DFT results

ordered Na₀.₅Li₀.₅NbO₃ (space group R3)
functional: DFT (PBE)
cell length a: 5.396 Å
unit cell dimension c: 14.01 Å

In3AlN4 (space group R3m), Pb substituting for In (site 1 of 3), 1 in 12
functional: DFT (PBE)
cell length a: 3.464 Å
unit cell dimension c: 34.35 Å
mean distance between the dopant and its 4 nearest neighbours: 2.229 Å
per-atom volume change ΔV/V_0: 1.325 %

cubic perovskite KMnF3 (space group Pm-3m), Cu substituting for Mn, 14.3% Cu
functional: DFT (PBE)
remark: not the ground state
cell length a: 4.233 Å
mean distance between the dopant and its 6 nearest neighbours: 2.169 Å
per-atom volume change ΔV/V_0: -2.183 %

Li2ZrMoO6 (space group R3), Co substituting for Li (3-fold site), 1 in 8
functional: DFT (PBE)
cell length a: 5.207 Å
unit cell dimension c: 14.10 Å
mean distance between the dopant and its 3 nearest neighbours: 2.068 Å
per-atom volume change ΔV/V_0: -0.093 %

ordered Sn₀.₂Si₀.₈C (space group R3m), B_{C} (site 5 of 5), on 1 of 15 sublattice sites
functional: DFT (PBE)
cell length a: 3.201 Å
unit cell dimension c: 39.77 Å
mean distance between the dopant and its 4 nearest neighbours: 1.979 Å
per-atom volume change ΔV/V_0: 1.336 %

Ni3Zn3Ge2 (space group Pmm2), Si substituting for Ge (site 1 of 2), 12.5% Si
functional: r2SCAN meta-GGA
cell length a: 4.255 Å
cell length b: 5.319 Å
unit cell dimension c: 4.455 Å
mean distance between the dopant and its 12 nearest neighbours: 2.569 Å
per-atom volume change ΔV/V_0: -0.697 %

MgZn3O4 (space group Cm), Mn substituting for Zn (site 3 of 3), 1 in 18
functional: DFT (PBEsol)
cell length a: 11.80 Å
cell length b: 3.254 Å
unit cell dimension c: 5.607 Å
mean distance between the dopant and its 4 nearest neighbours: 2.018 Å
per-atom volume change ΔV/V_0: 0.381 %

Ti₂MoSi₆ (space group C222)
functional: r2SCAN meta-GGA
cell length a: 4.684 Å
cell length b: 8.123 Å
unit cell dimension c: 6.484 Å

ordered Cd₀.₅Mg₀.₅O (space group P3m1)
functional: DFT (PBE)
cell length a: 3.438 Å
unit cell dimension c: 5.683 Å

MgZn2Te3 (space group P3m1), Ag substituting for Mg, 1 in 4
functional: r2SCAN meta-GGA
cell length a: 4.361 Å
unit cell dimension c: 10.92 Å
mean distance between the dopant and its 4 nearest neighbours: 2.755 Å
per-atom volume change ΔV/V_0: -0.731 %

SnSi₅C₆ (space group Cm), B_{C} (site 5 of 6), 16.7% B substitution
functional: DFT (PBEsol)
cell length a: 12.04 Å
cell length b: 3.136 Å
unit cell dimension c: 7.629 Å
mean distance between the dopant and its 4 nearest neighbours: 2.044 Å
per-atom volume change ΔV/V_0: 3.042 %

InGaSSe (space group R3m), I substituting for S (next to 3 In), 1 in 8
functional: r2SCAN+D3(BJ)
cell length a: 3.821 Å
unit cell dimension c: 49.33 Å
mean distance between the dopant and its 3 nearest neighbours: 2.970 Å
per-atom volume change ΔV/V_0: 2.692 %

Mo6TlSe8 (space group R-3), Br substituting for Se (3-fold site), 1 in 16
functional: DFT (PBEsol)
cell length a: 9.506 Å
unit cell dimension c: 12.10 Å
mean distance between the dopant and its 3 nearest neighbours: 2.549 Å
per-atom volume change ΔV/V_0: 0.597 %

Mo₂Pt₄NiSi₅ (space group Pm)
functional: r2SCAN meta-GGA
cell length a: 5.484 Å
cell length b: 3.422 Å
unit cell dimension c: 9.376 Å
ρ_calc: 11.06 g/cm³
mean nearest-neighbour (NN) spacing: 2.424 Å
β (conventional cell): 91.67 deg

FeOCl-type zirconium nitride bromide
functional: r2SCAN+D3(BJ)
cell length a: 3.611 Å
cell length b: 4.104 Å
unit cell dimension c: 8.701 Å
observed: a = 4.116, b = 3.581, c = 8.701 Å (on the paper's own axes)

CaCdF4 (space group P4/mmm), Y substituting for Cd, 1 in 4
functional: DFT (PBE)
cell length a: 3.942 Å
unit cell dimension c: 5.552 Å
mean distance between the dopant and its 8 nearest neighbours: 2.288 Å
per-atom volume change ΔV/V_0: 3.392 %

ordered GaSb₀.₅As₀.₅ (space group Pmm2), Te_{As} (site 2 of 2), on 1 of 6 sublattice sites
functional: DFT (PBE)
cell length a: 4.294 Å
cell length b: 12.88 Å
unit cell dimension c: 6.029 Å
mean distance between the dopant and its 4 nearest neighbours: 2.786 Å
per-atom volume change ΔV/V_0: 3.670 %

IrRh₄Al₅ (space group P4/m), Ga_{Al} (next to 8 Rh), on 1 of 15 sublattice sites
functional: DFT (PBEsol)
cell length a: 6.661 Å
unit cell dimension c: 2.974 Å
mean distance between the dopant and its 8 nearest neighbours: 2.579 Å
per-atom volume change ΔV/V_0: 0.143 %

BaTaS₃ (space group P6₃/mmc), Nb_{Ta}, 25% Nb substitution
functional: r2SCAN meta-GGA
cell length a: 6.923 Å
unit cell dimension c: 5.706 Å
mean distance between the dopant and its 6 nearest neighbours: 2.500 Å
per-atom volume change ΔV/V_0: 0.082 %

In₂GaN₃ (space group P3m1), Sn_{In} (site 4 of 4), on 1 of 12 sublattice sites
functional: DFT (PBEsol)
cell length a: 3.416 Å
unit cell dimension c: 16.79 Å
mean distance between the dopant and its 4 nearest neighbours: 2.070 Å
per-atom volume change ΔV/V_0: 0.240 %

TiMoTe₄ (space group P6̄m2), Sb_{Te} (next to 3 Mo), 6.25% Sb substitution
functional: rev-vdW-DF2
cell length a: 3.650 Å
unit cell dimension c: 13.61 Å
mean distance between the dopant and its 3 nearest neighbours: 2.764 Å
per-atom volume change ΔV/V_0: -0.587 %

rhombohedral bismuth (space group R3̄m)
functional: DFT (PBE)
cell length a: 4.590 Å
unit cell dimension c: 12.11 Å
ρ_calc: 9.425 g/cm³
mean nearest-neighbour (NN) spacing: 3.110 Å
shortest interatomic distance: 3.110 Å
observed: a = 4.546, c = 11.862 Å (hexagonal axes, 298 K, asymmetric X-ray film method), density = 9.8 g/cm³ (native bismuth)

Ge3H, sheet
functional: DFT (PBE)
cell length a: 4.063 Å
separation of the outermost nuclei along the surface normal: 10.56 Å

CuCr2Se4 (space group I41/amd), Fe substituting for Cu, 1 in 4
functional: DFT (PBE)
cell length a: 7.381 Å
unit cell dimension c: 10.44 Å
mean distance between the dopant and its 4 nearest neighbours: 2.391 Å
per-atom volume change ΔV/V_0: 0.942 %

platinum diselenide, ultrathin sheet
functional: DFT (PBEsol)
cell length a: 3.700 Å
mean nearest-neighbour (NN) spacing: 2.499 Å
separation of the outermost nuclei along the surface normal: 2.593 Å
average bond length from Pt to its 6 closest atoms: 2.499 Å

2H-lead(II) iodide, biaxially strained by -0.75% in the (0001) plane
functional: PBE+D3(BJ)
cell length a: 4.524 Å
unit cell dimension c: 7.020 Å
observed: unstrained PbI2 (CdI2 type, P-3m1): a = 4.555, c = 6.977 Å (298 K)

rhombohedral BiAlO₃, Hf_{Bi}, 12.5% Hf substitution
functional: r2SCAN meta-GGA
cell length a: 5.343 Å
unit cell dimension c: 13.24 Å
mean distance between the dopant and its 6 nearest neighbours: 2.164 Å
per-atom volume change ΔV/V_0: -1.664 %

GeCSi10 (space group P1)
functional: r2SCAN meta-GGA
cell length a: 3.753 Å
cell length b: 7.491 Å
unit cell dimension c: 8.367 Å

ordered SbSBr₀.₂₅I₀.₇₅ (space group Pm)
functional: PBE+D3(BJ)
cell length a: 8.385 Å
cell length b: 4.027 Å
unit cell dimension c: 10.02 Å

KFe2As2 (space group I4/mmm), Co substituting for Fe, 1 in 10
functional: DFT (PBEsol)
cell length a: 3.714 Å
unit cell dimension c: 13.70 Å
mean distance between the dopant and its 4 nearest neighbours: 2.290 Å
per-atom volume change ΔV/V_0: 0.099 %

Si (space group Ia-3)
functional: DFT (PBE)
cell length a: 6.658 Å
ρ_calc: 2.529 g/cm³
mean nearest-neighbour (NN) spacing: 2.338 Å
shortest distance between non-H atoms: 2.338 Å
observed: a = 6.64 Å (BC8, phase formed at high pressure), density = 2.559 g/cm³ (Si-III (gamma), cubic, metastable, after pressure release)

Al₂CoCu (space group P4/mmm), Mn_{Al}, 12.5% Mn substitution
functional: DFT (PBEsol)
cell length a: 2.855 Å
unit cell dimension c: 5.890 Å
mean distance between the dopant and its 14 nearest neighbours: 2.662 Å
per-atom volume change ΔV/V_0: -0.079 %